DFT results

- cadmium silicon diphosphide (CdSiP2) (Pna2_1, No. 33), carriers: holes: DFT-HSE06 hole mass in HSE06, in the lightest direction 0.23 mₑ, hole mass in HSE06, in the heaviest direction 1.43 mₑ, assured density-of-states mass of the holes in HSE06 0.66 mₑ, complexity factor of the holes in HSE06 1.5, assured complexity factor of the holes in HSE06 1.5, least vertical distance from the holes' band to the next, near its edge, in HSE06 0.13 eV
- TaAsO4 (Pna2_1, No. 33): DFT-HSE06 computed least direct gap 4.46 eV, computed band gap with spin-orbit coupling 4.45 eV
- Pd6SiAs (Pmc2_1, No. 26): DFT-r2SCAN density 10.19 g/cm³, energy above competing phases 10 meV/atom, cohesive energy 4.49 eV/atom, states at Fermi level 0.39 per eV per atom
- CuIn5Al4F30 (P-1, No. 2): DFT-HSE06 computed band gap with spin-orbit coupling 4.16 eV
- Cs20As4PoS15F8 (Cm): DFT-r2SCAN net moment 0.00 μB per atom
- half-Heusler HfCoAs: DFT-r2SCAN energy of formation -0.82 eV per atom
- CsTh2As2P (P3m1, No. 156): r²SCAN+rVV10 volume 32.0 Å³ per atom
- Ni2Pt3 (R-3m, No. 166): DFT-r2SCAN largest atomic moment 1.11 μB, magnetisation 0.00 T, size of the spin polarisation at Fermi level 0.00 %, lead of parallel spins over the best other order -19 meV per magnetic atom
- InTiTe2 (R-3m): r²SCAN+rVV10 largest atomic moment 1.06 μB, magnetisation 0.00 T, size of the spin polarisation at Fermi level 0.00 %, lead of parallel spins over the best other order -6 meV per magnetic atom
- In4Ga5P9 (I-4m2): DFT-r2SCAN binding energy of a hydrogen-like donor 11.3 meV, orbital radius of a hydrogen-like donor 52.4 Å, static permittivity that screens a point charge 12.2
- rock-salt scandium(III) nitride (Fm-3m, No. 225): G0W0@r²SCAN computed band gap by G0W0 1.09 eV [experiment: band gap = 0.9 eV]
- Sr2Cu2Ga (Immm), (121) surface: DFT-r2SCAN surface energy 0.71 J/m²
- KCuZnTiS4 (Ama2, No. 40), P dopant on a S site: r²SCAN, against HSE06's band edges defect's acceptor level, above the valence-band top 0.80 eV, defect's deepest level, from the nearer band edge 0.80 eV, peak energy of the acceptor's emission 1.70 eV, defect's classical barrier to capture 1.96 eV
- Mn15O16 (P4/mmm, No. 123): r²SCAN+U (remark: the magnetic order is undecided) largest atomic moment 4.24 μB, magnetisation 0.10 T
- (10-1) Al3BN4 surface (Cm, No. 8): r²SCAN+rVV10 surface energy 2.24 J/m²
- Sr3Si2O7 (P2_1/c, No. 14): an estimate of Ce³⁺'s light (r²SCAN+U ΔSCF and a learned potential's force constants, scaled to measurement) estimated energy of Ce³⁺'s 5d-4f emission 2.99 eV
- titanium(IV) telluride (TiTe2) (P-3c1, No. 165): r²SCAN+rVV10 volume 29.0 Å³ per atom [experiment: TiTe2 (P-3m1): volume = 26.76 Å³/atom (diffraction)]
- Sn4SbTe2 (R-3m, No. 166), non-spin-polarized: DFT-r2SCAN density 6.09 g/cm³, cohesive energy 3.00 eV/atom, states at Fermi level 0.268 per eV per atom
- MgAlSbTe (Pc, No. 7): r²SCAN+rVV10 bulk modulus 46 GPa
- KNa3Mg4H12 (Im-3, No. 204): DFT-HSE06 computed least direct gap 4.24 eV
- Cs2Sb2TeS3 (P-1), Sn on Sb's site: derived from HSE06, and from the study of a defect (r²SCAN+rVV10, against HSE06's band edges, with one trapped carrier's self-interaction removed) distance of the dopant's acceptor level from the nearer band edge 0.91 eV
- Cs2GaTaSe4S (C2, No. 5): r²SCAN+rVV10 volume 31.2 Å³ per atom
- Cs2Cd6Te7 (P42nm): r²SCAN+rVV10 net moment 0.00 μB per atom
- CsGaS2-mC16 (C2/c): DFT-r2SCAN volume 31.6 Å³ per atom [experiment: volume = 30.83 Å³/atom (diffraction)]